Within PBEsol, MnFe (space group Cmmm) (+1.2% biaxial strain in the (010) plane) (remark: doubtful) is found to have a length of lattice vector a of 3.510 Å, a b lattice parameter of 10.25 Å, a lattice parameter c of 3.514 Å, a mass density of 8.730 g/cm^3, an average nearest-neighbor distance of 2.434 Å and a d<sub>min</sub>(Mn–first shell) of 2.436 Å. Within r2SCAN, TiTaRe<sub>2</sub>Mo<sub>2</sub> (space group Imm2) is found to have a length of lattice vector a of 5.164 Å, a b lattice parameter of 5.242 Å, a lattice parameter c of 7.335 Å, a mass density of 13.27 g/cm^3, an average nearest-neighbor distance of 2.734 Å and a d<sub>min</sub>(Mo–first shell) of 2.582 Å. Within PBEsol, Ni5Cu2Au2 (space group Immm) (+1% biaxial strain in the (001) plane) is found to have a length of lattice vector a of 3.638 Å, a b lattice parameter of 7.806 Å, a lattice parameter c of 7.750 Å, a mass density of 12.29 g/cm^3, an average nearest-neighbor distance of 2.481 Å and a d<sub>min</sub>(Ni–first shell) of 2.450 Å. Within r2SCAN, La<sub>2</sub>Cd<sub>2</sub>Ge (space group Cmcm) (+0.75% uniaxial strain along [100]) is found to have a length of lattice vector a of 4.333 Å, a b lattice parameter of 28.51 Å, a lattice parameter c of 4.617 Å, a mass density of 6.701 g/cm^3, an average nearest-neighbor distance of 2.960 Å and a d<sub>min</sub>(Cd–first shell) of 2.733 Å. Ni<sub>2</sub>Ge (space group P4/nmm) (-1% biaxial strain in the (001) plane) was studied in r2SCAN, where its length of lattice vector a equals 3.455 Å, its lattice parameter c equals 6.013 Å, its mass density equals 8.793 g/cm^3, its average nearest-neighbor distance equals 2.318 Å, its d<sub>min</sub>(Ni–first shell) equals 2.300 Å and its longest Ni–X distance (X = first-shell neighbor) equals 2.729 Å. FeCo15Ni4 (space group P4/mmm) (at 2.5 GPa) was studied in r2SCAN, where its length of lattice vector a equals 3.491 Å, its lattice parameter c equals 17.46 Å, its mass density equals 9.168 g/cm^3, its average nearest-neighbor distance equals 2.455 Å, its d<sub>min</sub>(Fe–first shell) equals 2.468 Å and its longest Fe–X distance (X = first-shell neighbor) equals 2.506 Å. In experiments on unstrained FeGe2 (tetragonal, I4/mcm), a = 5.9, c = 4.94 Å and the density is 7.7 g/cm³. CuAl2-type FeGe<sub>2</sub> (-1.5% uniaxial strain along [001]) was studied in r2SCAN, where its length of lattice vector a equals 5.934 Å, its lattice parameter c equals 4.835 Å, its mass density equals 7.845 g/cm^3, its average nearest-neighbor distance equals 2.506 Å, its d<sub>min</sub>(Fe–first shell) equals 2.418 Å and its longest Fe–X distance (X = first-shell neighbor) equals 2.550 Å. BaGdS<sub>2</sub> (space group R-3m) (-2.4% biaxial strain in the (0001) plane) was studied in PBEsol, where its length of lattice vector a equals 3.991 Å, its lattice parameter c equals 21.54 Å, its mass density equals 6.012 g/cm^3, its average nearest-neighbor distance equals 2.850 Å, its d<sub>min</sub>(Gd–first shell) equals 2.773 Å and its longest Gd–X distance (X = first-shell neighbor) equals 2.773 Å. Experimentally, S (octahedral (orthorhombic), Fddd) at ambient pressure has a density of 2.07 g/cm³ (273 K). S (space group C2/c) (at 2 GPa) was studied in HSE06+D3, where its length of lattice vector a equals 12.32 Å, its b lattice parameter equals 9.997 Å, its lattice parameter c equals 7.996 Å, its mass density equals 2.277 g/cm^3, its average nearest-neighbor distance equals 2.019 Å and its d<sub>min</sub>(S–first shell) equals 2.008 Å. Within HSE06, Y<sub>3</sub>ScO<sub>6</sub> (space group R3) (+1.6% uniaxial strain along [0001]) is found to have a length of lattice vector a of 5.637 Å, a lattice parameter c of 15.04 Å, a mass density of 4.907 g/cm^3, an average nearest-neighbor distance of 2.167 Å, a d<sub>min</sub>(Sc–first shell) of 2.101 Å and a longest Sc–X distance (X = first-shell neighbor) of 2.201 Å. ScNbO<sub>4</sub> (space group Cmmm) (+0.8% uniaxial strain along [100]) was studied in PBEsol, where its length of lattice vector a equals 6.701 Å, its b lattice parameter equals 6.836 Å, its lattice parameter c equals 3.102 Å, its mass density equals 4.718 g/cm^3, its average nearest-neighbor distance equals 1.997 Å and its d<sub>min</sub>(O–first shell) equals 1.959 Å. Within PBEsol, LaCrC2 (space group Amm2) (spins 120° spiral) is found to have a length of lattice vector a of 4.088 Å, a b lattice parameter of 4.628 Å, a lattice parameter c of 5.934 Å, a mass density of 6.359 g/cm^3 and an average nearest-neighbor distance of 1.878 Å. Within r2SCAN, Sc<sub>4</sub>Te<sub>3</sub>Se (space group Cmmm) (-1.2% uniaxial strain along [100]) is found to have a length of lattice vector a of 8.109 Å, a b lattice parameter of 11.62 Å, a lattice parameter c of 4.118 Å, a mass density of 5.494 g/cm^3, an average nearest-neighbor distance of 2.790 Å and a d<sub>min</sub>(Sc–first shell) of 2.671 Å. Mn2ZrCSi (space group Cmcm) (no spin) was studied in r2SCAN, where its length of lattice vector a equals 3.653 Å, its lattice parameter c equals 6.599 Å, its mass density equals 6.491 g/cm^3 and its average nearest-neighbor distance equals 2.032 Å. Within r2SCAN, V9MoW (space group Cm) (at 1.5 GPa) is found to have a length of lattice vector a of 12.46 Å, a b lattice parameter of 4.279 Å, a lattice parameter c of 6.510 Å, a mass density of 8.171 g/cm^3, an average nearest-neighbor distance of 2.549 Å and a d<sub>min</sub>(W–first shell) of 2.539 Å. Within r2SCAN, Y<sub>7</sub>Ni<sub>2</sub>TeSe (space group Imm2) (+0.5% uniaxial strain along [001]) is found to have a length of lattice vector a of 3.854 Å, a b lattice parameter of 15.35 Å, a lattice parameter c of 9.557 Å, a mass density of 5.559 g/cm^3, an average nearest-neighbor distance of 2.899 Å and a d<sub>min</sub>(Se–first shell) of 3.014 Å. Within r2SCAN, MnNiZn6 (space group I4/mmm) (at 6 GPa) is found to have a length of lattice vector a of 5.292 Å, a lattice parameter c of 7.204 Å, a mass density of 8.327 g/cm^3, an average nearest-neighbor distance of 2.597 Å, a d<sub>min</sub>(Zn–first shell) of 2.597 Å and a longest Zn–X distance (X = first-shell neighbor) of 2.646 Å. Experiment gives MgMnF6 (LiSbF6 type, R-3) at ambient pressure a density of 3.39 g/cm³ (X-ray density). Within r2SCAN, MgMnF<sub>6</sub> (space group R-3) (at 10 GPa) is found to have a length of lattice vector a of 4.578 Å, a lattice parameter c of 13.00 Å, a mass density of 4.081 g/cm^3, an average nearest-neighbor distance of 1.811 Å and a mean bond length between the Mn site and its 6 nearest neighbours of 1.794 Å. Ti<sub>6</sub>Co<sub>5</sub>Ni (space group Immm) was studied in r2SCAN, where its length of lattice vector a equals 4.235 Å, its b lattice parameter equals 5.970 Å, its lattice parameter c equals 12.70 Å, its mass density equals 6.624 g/cm^3 and its average nearest-neighbor distance equals 2.585 Å. Ga7P4Sb3 (space group R3m) was studied in r2SCAN, where its length of lattice vector a equals 4.063 Å, its lattice parameter c equals 69.85 Å, its mass density equals 4.875 g/cm^3, its average nearest-neighbor distance equals 2.429 Å, its d<sub>min</sub>(Sb–first shell) equals 2.558 Å and its longest Sb–X distance (X = first-shell neighbor) equals 2.657 Å. CuBi<sub>2</sub>F<sub>8</sub> (space group C2/m) was studied in PBEsol (remark: doubtful), where its length of lattice vector a equals 14.96 Å. Experimentally, unstrained Ni2Mo3O8 (P63mc) has a = 5.757, c = 9.88 Å (300 K, powder diffraction). Ni<sub>2</sub>Mo<sub>3</sub>O<sub>8</sub> (space group P6<sub>3</sub>mc) (+1% uniaxial strain along [0001]) was studied in r2SCAN (remark: doubtful: a label or description may not fit the structure that was computed), where its length of lattice vector a equals 5.742 Å, its lattice parameter c equals 10.22 Å, its mass density equals 6.070 g/cm^3, its average nearest-neighbor distance equals 1.956 Å, its d<sub>min</sub>(Mo–first shell) equals 1.999 Å and its longest Mo–X distance (X = first-shell neighbor) equals 2.067 Å. Within r2SCAN, Na2CuSnCl6 (space group R3) (at 1 GPa) is found to have a length of lattice vector a of 6.690 Å, a lattice parameter c of 17.90 Å, a mass density of 3.166 g/cm^3, an average nearest-neighbor distance of 2.537 Å, a d<sub>min</sub>(Cu–first shell) of 2.441 Å and a longest Cu–X distance (X = first-shell neighbor) of 2.497 Å. Within r2SCAN, BaPbTiNbO6 (space group I4/mmm) (at 1.5 GPa) is found to have a length of lattice vector a of 5.682 Å, a lattice parameter c of 16.07 Å, a mass density of 7.441 g/cm^3, an average nearest-neighbor distance of 2.154 Å, a d<sub>min</sub>(O–first shell) of 1.998 Å and a longest O–X distance (X = first-shell neighbor) of 2.020 Å.